{"compound": "EuGe2-type BaSi2", "expt.": "BaSi2 (orthorhombic, Pnma): highest zone-centre phonon = 486 cm⁻¹ (film, Raman microscopy)", "method": "DFT-PBEsol", "remark": "without LO-TO splitting", "maximum zone-center phonon frequency (no LO-TO splitting) [1/cm]": 414}
{"compound": "TaSiC2", "space_group": "P6_3mc, hexagonal", "method": "MACE-MPA-0 (machine-learned potential)", "remark": "without LO-TO splitting", "maximum zone-center phonon frequency (no LO-TO splitting) [1/cm]": 621}
{"compound": "RuNiSi2", "space_group": "P4/mmm, tetragonal", "method": "DFT-PBEsol", "remark": "without LO-TO splitting", "maximum zone-center phonon frequency (no LO-TO splitting) [1/cm]": 450}
{"compound": "GaBNAs", "space_group": "P-6m2", "method": "PBE+D3(BJ)", "remark": "without LO-TO splitting", "maximum zone-center phonon frequency (no LO-TO splitting) [1/cm]": 916}
{"compound": "RuNiCu", "space_group": "P3m1", "method": "PET-OMat-S (machine-learned potential)", "remark": "without LO-TO splitting", "maximum zone-center phonon frequency (no LO-TO splitting) [1/cm]": 260}
{"compound": "NiO", "space_group": "P4_2/mmc, tetragonal", "system": "ε_[100] = +2%, uniaxial", "expt.": "unstrained NiO (R-3m): highest zone-centre phonon = 398.6 cm⁻¹ (295 K, infrared reflectivity)", "method": "DFT-r2SCAN", "remark": "without LO-TO splitting", "maximum zone-center phonon frequency (no LO-TO splitting) [1/cm]": 706}
{"compound": "Pb3SSe2", "space_group": "P-3m1", "method": "DFT-PBE", "remark": "without LO-TO splitting", "maximum zone-center phonon frequency (no LO-TO splitting) [1/cm]": 192}
{"compound": "LiCaGaAs2", "space_group": "P3m1", "system": "-3.6% biaxial strain in the (0001) plane, other dimensions held", "method": "PBE+D3", "remark": "without LO-TO splitting", "maximum zone-center phonon frequency (no LO-TO splitting) [1/cm]": 421}
{"compound": "WRuIrCo", "space_group": "Pmmm", "method": "MACE-MPA-0 (machine-learned potential)", "remark": "without LO-TO splitting", "maximum zone-center phonon frequency (no LO-TO splitting) [1/cm]": 203}
{"compound": "Ni2PtCuAl2", "space_group": "P-4m2, tetragonal", "method": "MACE-MPA-0 (machine-learned potential)", "remark": "without LO-TO splitting", "maximum zone-center phonon frequency (no LO-TO splitting) [1/cm]": 363}
{"compound": "NbW3Se8", "space_group": "P-6m2, hexagonal", "system": "(0001) in-plane biaxial strain of +2%", "method": "GFN1-xTB (tight binding)", "remark": "without LO-TO splitting", "maximum zone-center phonon frequency (no LO-TO splitting) [1/cm]": 300}
{"compound": "WTaAl6", "space_group": "C2/m, monoclinic", "method": "PET-OMAD-S (machine-learned potential)", "remark": "without LO-TO splitting", "maximum zone-center phonon frequency (no LO-TO splitting) [1/cm]": 360}